Task: estimate the PBEsol result for MgCd5Se3Te3 (space group P3m1).
Answer: formation energy from the elements -0.53 eV atom⁻¹

Task: estimate the PBE+D3(BJ) result for ordered MoSe1.5Te0.5 (space group P3m1) (+2.4% strain applied along the [11-20] axis).
Answer: mean transverse strain ε_trans -0.466 %

In experiments on LiBeSb (P63mc), the volume is 16.78 Å³/atom (diffraction).
Task: estimate the PBEsol result for LiBeSb (space group P6_3mc).
Answer: cell volume per atom 16.6 Å^3/atom

Task: estimate the PBE result for ordered Si0.5Ge2.5P4 (space group Pm).
Answer: ⟨d_NN⟩ (P site, 3-fold coordination) 2.355 Å

Q: What does LAK give for Al3AsSb2 (space group P3m1) (remark: doubtful: it includes the strain energy of another functional's geometry)?
A: The formation energy from the elements is -0.31 eV atom⁻¹.

Q: What does PBE give for an isolated sheet of ordered BiBr0.5I0.5Cl2 (biaxial in-plane strain ε = +1%)?
A: The conduction-band effective mass is 0.71 m₀.

Q: What does SevenNet-l3i5+D3(BJ) (machine-learned potential) give for Ag2GaAlS4 (space group Aem2)?
A: The cell volume per atom is 21.4 Å^3/atom.

Q: What does PBEsol give for GdScTe2 (space group R-3m) (+0.8% strain applied along the [1-100] axis)?
A: The c lattice constant is 20.61 Å, the ρ_calc is 7.096 g/cm^3, the mean nearest-neighbor separation is 2.956 Å, the smallest first-neighbour distance of gadolinium is 3.064 Å, the first-shell Gd bond distance (max.) is 3.066 Å and the mean transverse strain ε_trans is -0.325 %.